Simulation summary

r2SCAN+rVV10 predicts that the chromium iridium selenide Cr₂IrSe₅ [P2₁/m, monoclinic] (remark: the magnetic order is undecided) has a largest site-resolved magnetic moment of 3.01 μB, a spontaneous magnetization of 0.00 T, a magnitude of the spin polarization at the Fermi level of 0.00 % and an energy by which FM order is favored over the best competing order of -2 meV per magnetic atom.
r2SCAN+rVV10 gives Ba2NiAlN3 [P21/c] a largest site-resolved magnetic moment of 1.05 μB, a spontaneous magnetization of 0.00 T and an energy by which FM order is favored over the best competing order of -33 meV per magnetic atom.
r2SCAN+U+rVV10 gives BiNi2TiO6 [Pnma] a largest site-resolved magnetic moment of 1.69 μB, a spontaneous magnetization of 0.00 T and an energy by which FM order is favored over the best competing order of -2 meV per magnetic atom.
r2SCAN+U predicts that the chromium vanadium oxide CrVO₃ [P1, triclinic] (remark: the magnetic order is undecided) has a largest site-resolved magnetic moment of 2.44 μB, a spontaneous magnetization of 0.23 T and an energy by which FM order is favored over the best competing order of -21 meV per magnetic atom.
r2SCAN gives Fe₆SiP₂ [P-6, hexagonal] a largest site-resolved magnetic moment of 2.43 μB, a spontaneous magnetization of 1.34 T, a magnitude of the spin polarization at the Fermi level of 45 % and an energy by which FM order is favored over the best competing order of 14 meV per magnetic atom.
r2SCAN+U gives TiNb2O5 [R-3] (remark: the magnetic order is undecided) a largest site-resolved magnetic moment of 0.14 μB.
r2SCAN gives intermetallic LuZrCo₂ [Fm-3m, cubic] a largest site-resolved magnetic moment of 1.33 μB, a spontaneous magnetization of 0.22 T, a magnitude of the spin polarization at the Fermi level of 42 % and an energy by which FM order is favored over the best competing order of 74 meV per magnetic atom.
r2SCAN predicts that the neodymium titanium vanadium oxide Nd₂TiVO₆ [P2/c, monoclinic] (remark: 4f moments left out) has a largest site-resolved magnetic moment of 1.90 μB, a spontaneous magnetization of 0.00 T and an energy by which FM order is favored over the best competing order of -35 meV per magnetic atom.
r2SCAN predicts that intermetallic MnNi₂ [Immm, orthorhombic] has a largest site-resolved magnetic moment of 3.50 μB, a spontaneous magnetization of 0.00 T and a magnitude of the spin polarization at the Fermi level of 0.00 %.
r2SCAN gives intermetallic Ti₂W₅Fe₆ [R-3m, rhombohedral] a largest site-resolved magnetic moment of 2.22 μB, a spontaneous magnetization of 0.00 T, a magnitude of the spin polarization at the Fermi level of 0.00 % and an energy by which FM order is favored over the best competing order of -47 meV per magnetic atom.
r2SCAN gives the molybdenum manganese boride Mo₂MnB₄ [Immm, orthorhombic] a largest site-resolved magnetic moment of 3.22 μB, a spontaneous magnetization of 0.00 T, a magnitude of the spin polarization at the Fermi level of 0.00 % and an energy by which FM order is favored over the best competing order of -99 meV per magnetic atom.
r2SCAN+U gives Fe₉(OH)₂₇·5H₂O [P1, triclinic] (remark: the magnetic order is undecided) a largest site-resolved magnetic moment of 4.05 μB, a spontaneous magnetization of 0.09 T and an energy by which FM order is favored over the best competing order of -111 meV per magnetic atom.
r2SCAN gives the copper ruthenium oxide Cu₂RuO₅ [P2/m, monoclinic] a largest site-resolved magnetic moment of 1.18 μB, a spontaneous magnetization of 0.02 T and a magnitude of the spin polarization at the Fermi level of 1 %.
r2SCAN predicts that YFeScCrN₄ [Cmmm, orthorhombic] has a largest site-resolved magnetic moment of 3.09 μB, a spontaneous magnetization of 0.14 T, a magnitude of the spin polarization at the Fermi level of 71 % and an energy by which FM order is favored over the best competing order of -125 meV per magnetic atom.
r2SCAN gives Hf4VC3P2 [P-3m1] a largest site-resolved magnetic moment of 1.20 μB, a spontaneous magnetization of 0.00 T, a magnitude of the spin polarization at the Fermi level of 0.00 % and an energy by which FM order is favored over the best competing order of -76 meV per magnetic atom.
r2SCAN predicts that intermetallic MgCrRu₂ [Fm-3m, cubic] (remark: the magnetic order is undecided) has a largest site-resolved magnetic moment of 0.13 μB, a spontaneous magnetization of 0.01 T, a magnitude of the spin polarization at the Fermi level of 21 % and an energy by which FM order is favored over the best competing order of 0.0 meV per magnetic atom.
r2SCAN gives the lithium iron aluminum telluride LiFeAlTe₄ [Pc, monoclinic] a largest site-resolved magnetic moment of 3.41 μB, a spontaneous magnetization of 0.00 T, a magnitude of the spin polarization at the Fermi level of 0.00 % and an energy by which FM order is favored over the best competing order of -228 meV per magnetic atom.
r2SCAN+U predicts that CaLaMnNbO₆ [P2₁, monoclinic] has a largest site-resolved magnetic moment of 4.18 μB, a spontaneous magnetization of 0.00 T and an energy by which FM order is favored over the best competing order of -6 meV per magnetic atom.
r2SCAN predicts that intermetallic Co₈NiPd [P4/m, tetragonal] has a largest site-resolved magnetic moment of 2.08 μB, a spontaneous magnetization of 1.69 T, a magnitude of the spin polarization at the Fermi level of 69 % and an energy by which FM order is favored over the best competing order of 150 meV per magnetic atom.
r2SCAN+rVV10 gives Ti2Ni3Bi3 [P4/mmm] (remark: the magnetic order is undecided) a largest site-resolved magnetic moment of 0.72 μB, a spontaneous magnetization of 0.00 T, a magnitude of the spin polarization at the Fermi level of 0.00 % and an energy by which FM order is favored over the best competing order of -2 meV per magnetic atom.
r2SCAN+rVV10 predicts that the copper magnesium manganese oxide Cu₃Mg₃MnO₈ [C2/m, monoclinic] has a largest site-resolved magnetic moment of 2.51 μB.
r2SCAN+rVV10 gives Ag₂CuSeO₄ [Fmmm, orthorhombic] a largest site-resolved magnetic moment of 0.54 μB, a spontaneous magnetization of 0.00 T, a magnitude of the spin polarization at the Fermi level of 0.00 % and an energy by which FM order is favored over the best competing order of -10 meV per magnetic atom.
r2SCAN predicts that intermetallic YNbCo [P4/nmm, tetragonal] (remark: the magnetic order is undecided) has a largest site-resolved magnetic moment of 1.59 μB, a spontaneous magnetization of 0.10 T, a magnitude of the spin polarization at the Fermi level of 1 % and an energy by which FM order is favored over the best competing order of 0.0 meV per magnetic atom.
r2SCAN predicts that intermetallic FeCo₃ [P4/mmm, tetragonal] has a largest site-resolved magnetic moment of 3.01 μB, a spontaneous magnetization of 2.25 T, a magnitude of the spin polarization at the Fermi level of 64 % and an energy by which FM order is favored over the best competing order of 196 meV per magnetic atom.
r2SCAN gives intermetallic HfFeCu₂ [P1, triclinic] (remark: the magnetic order is undecided) a largest site-resolved magnetic moment of 2.52 μB, a spontaneous magnetization of 0.39 T, a magnitude of the spin polarization at the Fermi level of 2 % and an energy by which FM order is favored over the best competing order of 0.0 meV per magnetic atom.
r2SCAN predicts that the hafnium titanium iron antimonide Hf₂Ti₃Fe₈Sb₃ [Pm-3m, cubic] has a largest site-resolved magnetic moment of 1.66 μB, a spontaneous magnetization of 0.00 T and a magnitude of the spin polarization at the Fermi level of 0.00 %.
r2SCAN+rVV10 predicts that the niobium vanadium sulfide NbVS₃ [P321, trigonal] has a largest site-resolved magnetic moment of 1.77 μB, a spontaneous magnetization of 0.00 T and an energy by which FM order is favored over the best competing order of -24 meV per magnetic atom.
r2SCAN+U gives Cu₂O(SO₄) [Fddd, orthorhombic] a largest site-resolved magnetic moment of 0.69 μB and an energy by which FM order is favored over the best competing order of -10 meV per magnetic atom. In experiments on Cu2O(SO4) (monoclinic dolerophanite, C2/m), the ordered moment is 0.86 μB (for Cu, 1.5 K, neutron powder diffraction).
r2SCAN predicts that the strontium titanium vanadium nitride Sr₄Ti₃VN₈ [P4mm, tetragonal] has a largest site-resolved magnetic moment of 0.59 μB, a spontaneous magnetization of 0.00 T and an energy by which FM order is favored over the best competing order of -53 meV per magnetic atom.
r2SCAN predicts that Nb₆Mn₆ZnGaSi₄ [C2/m, monoclinic] has a largest site-resolved magnetic moment of 2.85 μB, a spontaneous magnetization of 0.00 T, a magnitude of the spin polarization at the Fermi level of 0.00 % and an energy by which FM order is favored over the best competing order of -114 meV per magnetic atom.
r2SCAN+U gives the calcium yttrium nickel oxide CaY₂NiO₅ [Pnma, orthorhombic] a largest site-resolved magnetic moment of 1.63 μB, a spontaneous magnetization of 0.00 T and an energy by which FM order is favored over the best competing order of -28.7 meV per magnetic atom.
r2SCAN gives the manganese aluminum silicide Mn₅Al₂Si₃ [P2₁, monoclinic] a largest site-resolved magnetic moment of 2.73 μB, a spontaneous magnetization of 1.12 T, a magnitude of the spin polarization at the Fermi level of 71 % and an energy by which FM order is favored over the best competing order of 30 meV per magnetic atom.